We ran DFT (r2SCAN) on MgInSc2Ni (space group Cmcm, orthorhombic) and found that its theoretical band gap is 0.00 eV. We ran DD-RSH-CAM on LaGaCO (space group R-3m, rhombohedral) and found that its theoretical band gap is 1.60 eV. We ran hybrid DFT (HSE06) on Ga3SbAs2 (space group I-4m2) and found that its theoretical band gap is 0.80 eV. We ran hybrid DFT (HSE06) on YZnAsO (space group P4/nmm, tetragonal) and found that its theoretical band gap is 1.84 eV. Measurements on it find a band gap of 1.9 eV (optical). We ran PBEsol+DMFT on PtNiCu2 (space group Pmm2, orthorhombic) and found that its theoretical band gap is 0.00 eV. When YSc2AlN4 (space group Cmmm, orthorhombic) (+3.6% isotropic strain within the (010) plane) is calculated with v2-sregTM, the theoretical band gap is 0.41 eV. When VNi (space group P4/mmm, tetragonal) is calculated with PBEsol+DMFT, the theoretical band gap is 0.00 eV. When SrO2 (space group Cmcm, orthorhombic) (+2% isotropic strain within the (001) plane) is calculated with OFR2, the theoretical band gap is 2.40 eV. We ran DFT-PBEsol on Ti4AlSn (space group C2/m, monoclinic) and found that its theoretical band gap is 0.00 eV. We ran DFT (LDA) on LuYO3 (space group P2/m, monoclinic) and found that its theoretical band gap is 4.06 eV. When HfVW (space group P3m1, trigonal) is calculated with WC, the theoretical band gap is 0.00 eV. We ran DFT (r2SCAN) on VGaO3 (space group R-3) (on the lattice of VAlO3) and found that its theoretical band gap is 0.00 eV.